When GaS (space group R-3m, No. 166) is calculated with HSE06@PBE, the computed smallest direct gap is 2.238 eV. Experiment gives GaS (3-layer polytype, R-3m) a band gap of 2.55 eV (film, room-temperature photoluminescence).

When In2GaAlP4 (space group Cm, No. 8) is calculated with DFT-HSE06, the computed smallest direct gap is 2.095 eV.

We ran DFT-HSE06 on Lu4Ti3O12 (space group R-3) (on the lattice of La4Ti3O12) and found that its computed smallest direct gap is 3.688 eV.

We ran HSEsol on BN (space group F-43m, No. 216) (-1.6% biaxial strain in the (001) plane) and found that its computed smallest direct gap is 10.49 eV. As measured, BN (hexagonal layered, P63/mmc) has a smallest direct gap of 6.36 eV (film, 300 K, photocurrent excitation spectroscopy).

We ran GW (G0W0@PBE) on thortveitite-type In2Ge2O7 (space group C2/m) (+1% uniaxial strain along [001]) and found that its computed smallest direct gap is 3.697 eV. In experiments on unstrained In2Ge2O7 (C2/m), the band gap is 4.43 eV.

When InTe (space group P-6m2, No. 187) is calculated with GW (G0W0@PBEsol), the computed smallest direct gap is 0.649 eV. Experiment gives InTe (I4/mcm) a band gap of 0.22 eV (polycrystal, optical absorption).

We ran HSE06@PBE on Zr3GeO8 (space group Pmmm, No. 47) (+3% uniaxial strain along [010], other dimensions held) and found that its computed smallest direct gap is 2.857 eV.

When GaAl3AsSb3 (space group Cm, No. 8) (+2% biaxial strain in the (100) plane, other dimensions held) is calculated with HSE06@PBE, the computed smallest direct gap is 0.774 eV.